Calculated properties

monoclinic Mn₃Cr₂O₈ (C2/m)
functional: r2SCAN+U
electron effective mass for density of states calculations: 6.7 m₀
CB effective density of states at 300 K: 4.3e+20 per cm³
E(next same-spin CB) − E(lowest CB): 0.01 eV
mh*: 3.3 m₀
hole DOS effective mass: 4.5 m₀
300 K effective density of valence-band states NV: 2.4e+20 per cm³

rhombohedral La₅Y₃P₈ (R-3m)
functional: r2SCAN+rVV10
elastic modulus c11: 147 GPa
elastic modulus c12: 41.7 GPa
elastic modulus c13: 54.7 GPa
elastic modulus c33: 137 GPa
elastic modulus c44: 66.0 GPa
elastic modulus c14: -17.7 GPa

orthorhombic CuAgIn₂ (Amm2)
functional: DFT-r2SCAN
ε″ (interband, 3 eV): 8.0
ε″ (interband, 5 eV): 2.7

tetragonal HfTa₄Mn₅ (P4/mmm)
functional: DFT-r2SCAN
ε″ (interband, 3 eV): 29
ε″ (interband, 5 eV): 15

monoclinic PbTe (Cm)
functional: r2SCAN+rVV10 shifted to the HSE06 gap
calculated onset energy in excess of the band gap Eg: 0.42 eV
E_onset (direct absorption, α = 10/μm): 1.90 eV
α at 589 nm (direct transitions only): 21 per μm
ideal solar cell efficiency η (thickness L = 0.5 μm, direct absorption): 22.8 %

Sr2PdPtN2 (Pmmm)
functional: DFT-r2SCAN
density of states at the Fermi level with spin-orbit coupling: 0.38 per eV per atom

tetragonal MgPdAu₂ (P4/mmm)
functional: DFT-r2SCAN
resistivity–mean free path product along the worst axis: 27.8 ×10⁻¹⁶ Ω m²

monoclinic HfMn₂Pd₈ (C2/m)
functional: DFT-r2SCAN
Hf 5d orbital occupancy per atom: 2.7
band center ε_5d − EF of occupied Hf states: -3.35 eV
Mn 3d orbital occupancy per atom: 5.4
band center ε_3d − EF of occupied Mn states: -3.32 eV
Pd 4d orbital occupancy per atom: 9.4
band center ε_4d − EF of occupied Pd states: -3.00 eV

monoclinic C₁₄H₉ClN₂ (P2₁)
functional: DFT-HSE06
calculated band gap: 3.27 eV

triclinic MgTi₈O₁₆ (P1)
functional: r2SCAN+U
mean Bader basin volume V_Bader of Mg: 4.3 Å³
mean Bader basin volume V_Bader of Ti: 7.4 Å³
mean Bader basin volume V_Bader of O: 13.3 Å³

rhombohedral VMoMnFeAl (R3m)
functional: DFT-r2SCAN
maximum local spin magnetic moment μ_spin within a sphere: 3.25 μ_B

BaCuRuF7 (Cc)
functional: DFT-r2SCAN
E_VBM − E_VBM(opposite spin): 0.41 eV
fully spin-polarised energy range at the bottom of the conduction band: 1.39 eV

monoclinic Sr₄Ti₅Si₄O₂₂ (C2/m)
functional: DFT-r2SCAN
splitting of the top two valence bands: 0.06 eV

orthorhombic Y₆Ni₂Bi (Immm)
functional: DFT-r2SCAN
Y 4d orbital occupancy per atom: 2.1
band center ε_4d − EF of occupied Y states: -1.57 eV
Ni 3d orbital occupancy per atom: 8.9
band center ε_3d − EF of occupied Ni states: -2.01 eV
Bi 6s orbital occupancy per atom: 1.6
band center ε_6s − EF of occupied Bi states: -11.51 eV

tetragonal RhPdPt₆ (P4/mmm)
functional: DFT-r2SCAN
modulus of the Rh atomic spin moment with SO coupling: 0.82 μ_B
modulus of the Pd atomic spin moment with SO coupling: 0.17 μ_B
modulus of the Pt atomic spin moment with SO coupling: 0.26 μ_B
net spin magnetisation including spin-orbit coupling: 2.44 μB per formula unit

CoCrO4 (I41md)
functional: r2SCAN+U
Vzz(Co): -3.51 ×10²¹ V/m²
Co-site field-gradient asymmetry parameter: 0.46
Co NQCC (absolute value): 35.6 MHz
highest ν_NQR(Co): 7.47 MHz
Vzz(Cr): -5.86 ×10²¹ V/m²
Cr-site field-gradient asymmetry parameter: 0.54

cubic SrAlF₆ (Fm-3m)
functional: DFT-r2SCAN
plasma energy: 0.88 eV
r.m.s. Fermi speed: 0.58 ×10⁵ m/s
product of electrical resistivity ρ and carrier mean free path λ: 39.3 ×10⁻¹⁶ Ω m²
transport spin polarisation: -100 %

tetragonal Hf₄FeP (P4/mcc)
functional: DFT-r2SCAN
E_f: -0.52 eV per atom

tetragonal MnRuSi₂ (P4/mmm)
functional: DFT-r2SCAN
on-site magnetic moment m_Mn: 0.60 μ_B

triclinic Na₂MnAuBr₆ (P1)
functional: DFT-HSE06
calculated band gap: 0.61 eV

SrPd2SbAs (I4/mmm), 121Sb Mössbauer spectrum
functional: DFT-r2SCAN
chemical isomer shift of antimony with respect to InSb: 1.37 mm/s
e²qQ for Sb: -4.94 mm/s
Vzz(Sb): 11.3 ×10²¹ V/m²
Sb-site field-gradient asymmetry parameter: 0.00

rhombohedral SrBiO₃ (R3)
functional: DFT-r2SCAN
effective mass of electrons in the (001) plane: 3.8 m₀
electron effective mass along the c axis: 3.5 m₀

monoclinic Tl₂MoCl₂F₄ (C2/m)
functional: r2SCAN+U
maximum local spin magnetic moment μ_spin within a sphere: 1.06 μ_B

SmPO4 (P21/c)
functional: DFT-r2SCAN
B0: 132 GPa
observed: bulk modulus 127 GPa (polycrystal)